DFT results

r2SCAN gives Cs₂AgMnCl₅ (cesium silver manganese chloride) [Pmn2₁, orthorhombic] a largest local moment of 4.29 μB, a μ_0M_s of 0.00 T and an E(lowest non-FM order) − E(FM) of -3 meV per magnetic atom.
Experiment gives FeSrO3 (Pm-3m) an ordered moment of 2.96 μB (for Fe, at 2 K, by neutron diffraction, on a single crystal) and a saturation moment per atom of 0.7 μB (in a saturating field, 4 K, pulsed-field magnetization along [111]). r2SCAN+U predicts that cubic perovskite FeSrO₃ has a largest local moment of 3.50 μB, a μ_0M_s of 0.82 T, a modulus of the electron spin polarization P(EF) of 97 % and an E(lowest non-FM order) − E(FM) of 28 meV per magnetic atom.
r2SCAN+U+rVV10 gives FeMoCl₆ (iron molybdenum chloride) [Cc, monoclinic] (remark: the magnetic order is undecided) a largest local moment of 4.04 μB, a μ_0M_s of 0.12 T and an E(lowest non-FM order) − E(FM) of -41 meV per magnetic atom.
PBEsol gives KTiSe2 [R-3m] (remark: the magnetic order is undecided) a largest local moment of 0.68 μB, a μ_0M_s of 0.11 T, a modulus of the electron spin polarization P(EF) of 37 % and an E(lowest non-FM order) − E(FM) of 1 meV per magnetic atom.